Calculated properties

We ran PBE+D3(BJ) on a sheet of BiSbTe3 and found that its unit-cell edge length a is 4.290 Å, its average nearest-neighbour interatomic distance is 3.051 Å and its thickness between the outermost atoms is 7.500 Å.
In the lab, WS2 (single-layer 2H, P63/mmc) shows a hole mass of 0.45 m_e (monolayer, doped, 85 K, ARPES). We ran PBEsol on tungsten(IV) sulfide (P63/mmc) and found that its mh* (harmonic average over directions) is 0.632 m_e.
When Hf2SO (P-6m2) is calculated with PBE, the mean atomic volume is 14.5 Å^3/atom.
We ran PBEsol on CoPt2Ni (Pmmm) and found that its mean atomic volume is 12.9 Å^3/atom.
When tetragonal lead(II) titanate (P4mm) is calculated with PBEsol (remark: doubtful: it relaxed to a cell whose proportions differ from the given one's by over 8%), the mh* (harmonic average over directions) is 0.466 m_e.
When potassium aluminium tetrafluoride (I-4m2) is calculated with HSE06@PBE, the theoretical band gap is 8.93 eV.
When BaSrZr2O6 (Pmma) (2 + 2 superlattice) is calculated with PBE, the mean atomic volume is 14.8 Å^3/atom.
When Pb3CdSe2S2 (R-3m) (4 + 4 superlattice) is calculated with PBE, the ΔHf is -0.56 eV per atom.